First-principles data

According to PET-MAD-S 1.6 (machine-learned potential), ordered Mg0.6Zn0.2Cd0.2 (No. 8) has a frequency of the highest optical mode at Γ in the computed cell of 295.8 cm^-1.

In the lab, unstrained YTaO4 (phase not stated) shows an optical gap of 5.1 eV (absorbance spectrum). According to hybrid DFT (HSE06), YTaO4 (No. 119) (with the lattice vectors of ScTaO4) has a calculated band gap E_g of 4.24 eV.

At the MACE-MPA-0+D3(BJ) (machine-learned potential) level, HfS3 (No. 11) (under +3.6% shear between [100] and [010]) shows an E_strained − E_unstrained of 2.762 meV per atom and a shear stress of 1.241 GPa.

According to PET-OMat-S+D3(BJ) (machine-learned potential), Hf3Zr2S6Se4 (No. 156) (under an applied pressure of 0.5 GPa) (remark: without LO-TO splitting) has a highest Γ-point phonon frequency of 343 cm^-1.

At the DFT (PBEsol) level, Ga2BNP2 (No. 8) shows an average volume per atom of 14.0 Å^3/atom.

At the DFT (PBEsol) level, ScTaIr2 (No. 6) shows a lowest zone-center optical phonon frequency (negative if imaginary) of 66.28 cm^-1.

According to AM05, HfZr3C (No. 221) (with the lattice vectors of HfZr3O) has an electronic density of states near the Fermi level (within about 0.2 eV) of 1.086 states/eV per atom.

According to DFT (PBEsol), TiZn2 (No. 189) (remark: doubtful: the average over energy may be far from the value at the Fermi level itself, and can even change the other way) has an electronic density of states near the Fermi level (within about 0.2 eV) of 0.632 states/eV per atom.

According to optB88-vdW, Na2LaBiTeS3 (Pm) (remark: doubtful) has a hole conductivity effective mass (directional harmonic mean) of 0.774 m_0.

According to hybrid DFT (HSE06), CaPdAlGe (R3m) has an electronic density of states near the Fermi level (within about 0.2 eV) of 0.433 states/eV per atom and a mean carrier speed at the Fermi energy of 6.113 10⁵ m/s.

At the DFT (r2SCAN) level, PdNiGe2 (Pmc21) shows a room-temperature resistivity of 15.3 μΩ-cm.

According to MACE-MPA-0 (machine-learned potential), InBiO4 (P2/c) has an average volume per atom of 13.7 Å^3/atom.

At the DFT (r2SCAN) level, W2RhAl (I4/mmm) shows an electronic density of states near the Fermi level (within about 0.2 eV) of 0.595 states/eV per atom, a mean carrier speed at the Fermi energy of 5.255 10⁵ m/s, a Drude plasma energy ħω_p averaged over directions of 6.071 eV, a bare in-plane plasma frequency ω_p,ab of 6.372 eV, an intraband plasma frequency ω_p (E ∥ c) of 5.419 eV and a ρ_0λ averaged over transport directions of 8.468 10⁻¹⁶ Ω m².

At the DFT (PBEsol) level, NaLaAuBi (F-43m) (remark: without LO-TO splitting) shows a highest Γ-point phonon frequency of 160 cm^-1.

At the DFT (r2SCAN) level, ordered Mo3Ge0.5Si0.5 (No. 200) shows a mass per unit volume of 9.488 g cm⁻³, a nearest-neighbor distance averaged over all atoms of 2.511 angstrom, a unit-cell parameter a of 4.910 angstrom and an average distance from the Ge site to its 12 nearest neighbors of 2.750 angstrom.

At the PET-MAD-S 1.6 (machine-learned potential) level, CaMgSi3 (No. 31) shows an average volume per atom of 22.6 Å^3/atom.

In experiments on SrO (Fm-3m), a = 5.16 Å (powder, X-ray diffraction) and the density is 4.99 g/cm³ (rock salt, 300 K, X-ray density). According to DFT (r2SCAN), rock-salt SrO (Fm-3m) has a unit-cell parameter a of 5.169 angstrom, a mass per unit volume of 4.982 g cm⁻³, a nearest-neighbor distance averaged over all atoms of 2.585 angstrom, a d_min(Sr–first shell) of 2.585 angstrom and a distance from strontium to the furthest atom in its first coordination sphere of 2.585 angstrom.

According to BEEF-vdW, Ta3PtN (Pm-3m) has an electronic density of states near the Fermi level (within about 0.2 eV) of 0.736 states/eV per atom, a Voigt–Reuss–Hill shear modulus of 90.48 GPa, a polycrystalline Young's modulus (Hill) of 242.5 GPa, an elastic constant C11 of 380.2 GPa, an elastic constant C12 of 189.2 GPa and an elastic constant C44 of 87.27 GPa.

At the DFT (PBEsol) level, InCuAsO4 (I-4) shows a lowest zone-center optical phonon frequency (negative if imaginary) of 52.06 cm^-1.

According to vdW-DF3-opt2, MgCdPd3Si (R3m) has an average volume per atom of 16.3 Å^3/atom.

According to DFT (r2SCAN), Sr2Ru2NiIrAs4 (No. 21) (-3.6% biaxial strain parallel to (010)) has a lowest zone-center optical phonon frequency (negative if imaginary) of 16.62 cm^-1.

At the DD-RSH-CAM+SOC level, ZrTiHf2O8 (No. 71) shows a calculated minimum direct band gap of 5.612 eV.

At the MACE-MPA-0 (machine-learned potential) level, TiAlCo4 (No. 216) shows a lowest zone-center optical phonon frequency (negative if imaginary) of 46.80 cm^-1.

At the PET-OMat-S (machine-learned potential) level, Al4PAs2Sb (I-42m) (+2% uniaxial strain along [100]) shows a lowest zone-center optical phonon frequency (negative if imaginary) of 87.16 cm^-1, a lattice thermal conductivity (κ_xx + κ_yy + κ_zz)/3 at 300 K of 30.38 W/(m K), a 300 K lattice thermal conductivity (LTC) transverse to the c axis of 31.59 W/(m K), a κ_ph ∥ c at 300 K of 27.96 W/(m K) and an orientation-averaged phonon thermal conductivity at 300 K for isotopically pure material of 30.75 W/(m K).